Calculated properties

| Compound | Space group | Case | Functional | Remark | Cell volume per atom [Å³/atom] | expt. |
|---|---|---|---|---|---|---|
| Sc4Te3Se | Cmmm, orthorhombic | +1.2% uniaxial strain along [100] | r2SCAN | - | 24.4 | - |
| AlFe2B2 MAB phase | - | spins parallel | r2SCAN | doubtful | 9.1 | AlFe2B2 (Cmmm): volume = 9.28 Å³/atom (diffraction) |
| CsKH2Cl4 | I422 | - | SCAN | - | 26.8 | - |
| SrPdO3 (strontium palladium oxide) | P63/mmc, hexagonal | - | r2SCAN | - | 13.5 | - |
| V3Cr3Sb2 (vanadium chromium antimonide) | R32, rhombohedral | - | MS-PBEl | - | 14.0 | - |
| HgGaBr4 (mercury gallium bromide) | P-1, triclinic | +3% biaxial strain in the (001) plane | r2SCAN+D3(BJ) | - | 32.6 | - |
| PtFe2Ni5 intermetallic | Cmmm, orthorhombic | - | PBEsol | - | 11.3 | - |
| Nb5CN4 | R-3m | at 6 GPa | r2SCAN | - | 10.7 | - |
| Ag6Cu intermetallic | R-3, rhombohedral | - | EAM (force field) | - | 16.5 | - |
| InAl7N2P6 | Pmm2 | - | GFN1-xTB (tight binding) | - | 20.0 | - |
| Ni7Cu2 intermetallic | P-62m, hexagonal | - | r2SCAN | doubtful | 10.8 | - |
| GaCa2BaO4F | I4/mcm, tetragonal | -3% biaxial strain in the (001) plane | r2SCAN | - | 13.1 | - |
| FeZn5Cd intermetallic | Ama2, orthorhombic | - | SevenNet-l3i5 (machine-learned potential) | - | 15.6 | - |
| Cd3PbSe2S2 | P1, triclinic | P1 order with 68% unlike pairs | SevenNet-l3i5 (machine-learned potential) | - | 29.2 | - |
| Co3Pt2Cu | C2/m | -0.75% biaxial strain in the (001) plane | EAM (force field) | - | 12.1 | - |
| Hf3ZrPd4Ge4 (hafnium zirconium palladium germanide) | Cm, monoclinic | - | r2SCAN | - | 17.5 | - |